Computed values

crystal	symmetry	case	functional	remark	ω_max(Γ) [cm-1]	experimental value
hcp Al	-	uniaxial strain ∥ [0001]: -1.6%	DFT-HSE06	without LO-TO splitting	322	-
Al2MgO6Ti	R3, No. 146	uniaxial strain ∥ [0001]: -2.4%	MACE-MPA-0 (machine-learned potential)	without LO-TO splitting	713	-
Co3PtSi4	R3, No. 146	-	PET-OMAD-S (machine-learned potential)	without LO-TO splitting	404	-
TiNbMoCu	F-43m	+1% biaxial strain in the (001) plane, other dimensions held	DFT-HSE06	without LO-TO splitting	232	-
BaF6MnZn	P312, No. 149	-	PBEsol+U	without LO-TO splitting	435	-
GaSbSn	P-3m1, No. 164	-	DFT-r2SCAN	without LO-TO splitting	244	-
Li2ZnCl2Br2	Cmmm	-	DFT-PBEsol	without LO-TO splitting	333	-
HfN2Sn3Zr4	Fmmm, No. 69	-	DFT-PBEsol	without LO-TO splitting	568	-
In3O6Sc	R3, No. 146	-	SevenNet-0 (machine-learned potential)	without LO-TO splitting	568	-
3C-BaO3Os	-	-	BEEF-vdW	without LO-TO splitting	514	-
CoSn	P63/mmc, No. 194	-	DFT-PBEsol	without LO-TO splitting	226	-
MgSeTe2Zn2	Imm2, No. 44	[100], [010] shear strain component = +2.25%	DFT-PBEsol	without LO-TO splitting	271	-
AgInTe2	I-42d, No. 122	at 1.5 GPa	DFT-r2SCAN	without LO-TO splitting	173	AgInTe2 (I-42d) at ambient pressure: highest zone-centre phonon 168 cm⁻¹ (far-infrared reflectivity)
MoP2	Cmc21, No. 36	-1.5% uniaxial deformation along [100], cell otherwise fixed	DFT-r2SCAN	without LO-TO splitting	540	-
GeHg2P4Pb	I-4, No. 82	-	DFT (LDA)	without LO-TO splitting	355	-
Sr2AsCl	R-3m	-	vdW-DF2	without LO-TO splitting	160	-
cubic BaMoO3	-	(001) in-plane biaxial strain of +2.4%	DFT-r2SCAN	without LO-TO splitting	565	-
Ba2CuPd	Amm2, No. 38	-	MACE-MPA-0 (machine-learned potential)	without LO-TO splitting	126	-
AuO2Rh	P63/mmc, No. 194	-	HSE12s	without LO-TO splitting	715	-
TiSi4C5	P3m1	-	DFT-PBEsol	without LO-TO splitting	886	-
Ni4RhW	F-43m, No. 216	-	SevenNet-0 (machine-learned potential)	without LO-TO splitting	435	-
Al6CuRh	Cmmm, No. 65	-	PET-OMAD-S (machine-learned potential)	without LO-TO splitting	373	-
GaIn2Na3O6	P-31m, No. 162	uniaxial strain ∥ [0001]: -1%	DFT-PBEsol	without LO-TO splitting	510	-
As2Ga5N2Sb	R3m, No. 160	(0001) in-plane biaxial strain of -1%	DFT-r2SCAN	without LO-TO splitting	634	-
BeHg3S3Te	R3m, No. 160	uniaxial strain ∥ [1-100]: -1.6%	MACE-MPA-0 (machine-learned potential)	without LO-TO splitting	449	-
As2B3Ga5N6	P3m1, No. 156	-	DFT-r2SCAN	without LO-TO splitting	1070	-
Bi2Mg4O	I4/mmm, No. 139	-	DFT-HSE06	without LO-TO splitting	365	-
Al2GaInN4	Amm2, No. 38	-	DFT-PBEsol	without LO-TO splitting	720	-
AgBiNa2	Cmcm, No. 63	-	DFT-r2SCAN	without LO-TO splitting	182	-
Rh2Ni3	Immm	-	DFT-PBEsol	without LO-TO splitting	261	-
Ni2Ti	Fd-3m, No. 227	-	DFT-r2SCAN	without LO-TO splitting	412	-
RbLiH2I4	I222	-	HISS	without LO-TO splitting	664	-